DFT results

| compound | symmetry | case | theory | remark | result | lab value |
|---|---|---|---|---|---|---|
| NbCuZn | P-6m2, No. 187 | - | PBEsol | - | Debye temperature ΘD from the average sound velocity 396.3 K | - |
| Al4N3Sb | Pm | - | GAM | doubtful: it relaxed to a cell whose proportions differ from the given one's by over 8% | heat of formation 0.00 eV atom⁻¹ | - |
| TaNbW2C3 | R3m | - | r2SCAN | - | ab-plane electron-phonon resistivity at 300 K 45.44 μΩ cm; phonon resistivity ρph parallel to c at T = 300 K 74.67 μΩ cm; EPC constant λ 0.944; mean free path of electrons at 300 K 2.389 nm | - |
| Fe2CrCSn | P4/mmm, No. 123 | -3% [001] uniaxial strain | r²SCAN+SOC | - | DOS within ~0.2 eV of EF 0.728 states/eV per atom; maximum atom-resolved spin moment 2.272 μ_B; maximum absolute m_orb over all atomic sites 0.042 μ_B | - |
| LiScSnPbO6 | R3, No. 146 | - | SevenNet-l3i5 (machine-learned potential) | - | bulk modulus K 112 GPa | - |
| hexagonal La2O3 | P-3m1 | +1.5% uniaxial strain along [11-20] | r2SCAN | - | a-axis length 3.924 Å; unit-cell parameter c 6.106 Å; ρ 6.567 g/cm3; mean NN distance 2.431 Å; shortest La–X distance (X in the first shell) 2.370 Å; longest La–neighbour distance in the first coordination sphere 2.760 Å | unstrained La2O3 (La2O3 type (D5_2), P-3m1): a = 3.93, c = 6.11 Å; unstrained La2O3 (P-3m1): density = 6.51 g/cm³ (theoretical full density) |
| Cd3SnTe4 | R-3m, No. 166 | - | r2SCAN | - | ρ 6.923 g/cm3; mean NN distance 3.052 Å; a-axis length 4.345 Å; unit-cell parameter c 42.52 Å; Cd-site bond length averaged over the 6 nearest neighbours 3.052 Å | - |
| Gd2Ni2GeSi | P-6m2, No. 187 | - | mBEEF | doubtful: it includes the strain energy of another functional's geometry | heat of formation -0.69 eV atom⁻¹ | - |
| BeCdSe2 | Pmn21, No. 31 | - | r²SCAN+D3(BJ)-ATM | - | volume per atom 22.0 Å³ per atom | - |
| BaGeF | R-3m, No. 166 | - | r2SCAN | - | volume per atom 24.0 Å³ per atom | - |
| RhCu5 | P4/mmm, No. 123 | - | HSE06 | - | DOS within ~0.2 eV of EF 0.401 states/eV per atom | - |
| wurtzite CdTe | P63mc | +1% uniaxial strain along [0001] | bond-order (force field) | - | volume per atom 34.2 Å³ per atom | unstrained CdTe (F-43m): volume = 34.01 Å³/atom (diffraction) |
| HfTaIn4 | P4/mmm, No. 123 | - | rev-vdW-DF2 | - | C33 189.4 GPa; C44 34.02 GPa; νH 0.320 | - |
| TaCo2Ga | I4/mmm, No. 139 | - | HSE06 | - | volume per atom 13.1 Å³ per atom | TaCo2Ga (Fm-3m): volume = 12.99 Å³/atom (diffraction) |
| Pt5AlP | P4/mmm | - | LDA | doubtful: it includes the strain energy of another functional's geometry | heat of formation -0.63 eV atom⁻¹ | - |
| In2Ga2AlSb5 | R3m | - | r2SCAN | - | volume per atom 31.5 Å³ per atom | - |
| Zr3S3SeTe2 | Cm, No. 8 | -3% (001) biaxial strain | r²SCAN+D3(BJ) | without LO-TO splitting | highest Γ-point phonon frequency 353 1/cm | - |
| Na2Pb2Se3 | C2/m, No. 12 | - | BLYP | doubtful | electron effective mass 0.49 m_0 | - |
| W3Ge4Si2 | C222 | - | r2SCAN | - | heat of formation 0.09 eV atom⁻¹ | - |
| PbZnSe2 | Cm, No. 8 | - | r2SCAN | - | theoretical lowest direct band-gap energy E_dir 1.768 eV | - |
| La3O4Br | P4/mmm, No. 123 | - | PBEsol | - | volume per atom 19.4 Å³ per atom | - |
| CaMgAgAlS4 | I-4, No. 82 | - | r²SCAN+D3(BJ) | - | average high-frequency dielectric constant 4.396; mean long-wavelength refractive index 2.097; birefringence n∥ − n⊥ relative to the optic axis -0.087 | - |
| Ti2S | P-3m1, No. 164 | - | r2SCAN | doubtful | Fermi velocity averaged over the Fermi surface 2.275 10⁵ m/s; directionally averaged bare plasma frequency 2.150 eV; basal-plane Drude plasma energy ħω_p 1.731 eV; orientationally averaged ρλ figure of merit 36.08 10⁻¹⁶ Ω m²; ab-plane ρ × λ 50.61 10⁻¹⁶ Ω m² | - |
| Sn2Pb3S3Se2 | R-3m | - | HISS | - | volume per atom 26.6 Å³ per atom | - |
| In5GaSb6 | P-4m2 | - | PBEsol | - | Hill shear modulus 20.33 GPa; aggregate Young's modulus Y (VRH) 52.83 GPa; C11 74.31 GPa; C12 22.73 GPa; C13 34.80 GPa; C33 61.13 GPa | - |
| Cd5SSeTe3 | R3m, No. 160 | +0.8% [0001] uniaxial strain | r2SCAN | - | lowest Γ-point phonon frequency excluding acoustic modes (imaginary reported as negative) 21.33 1/cm | - |
| LuLi2GaS4 | I-4, No. 82 | - | HSE06 | - | theoretical lowest direct band-gap energy E_dir 4.365 eV | - |
| Hf4AuZnN2 | P-6m2, No. 187 | - | r2SCAN | - | heat of formation -1.11 eV atom⁻¹ | - |
| Hf2SnBi3 | P-4m2 | - | r²SCAN+SOC | - | theoretical band gap Eg 0.00 eV | - |
| VSnS2Se2 | P-3m1 | +1% biaxial strain in the (0001) plane | HSEsol | - | net spin moment 0.17 Bohr magnetons per atom | - |
| cubic CsYbCl3 | - | - | SG4 | without LO-TO splitting | highest Γ-point phonon frequency 232 1/cm | - |
| La2NiZn | Amm2, No. 38 | +3% (001) biaxial strain | HSE06 | - | lowest Γ-point phonon frequency excluding acoustic modes (imaginary reported as negative) 25.11 1/cm | - |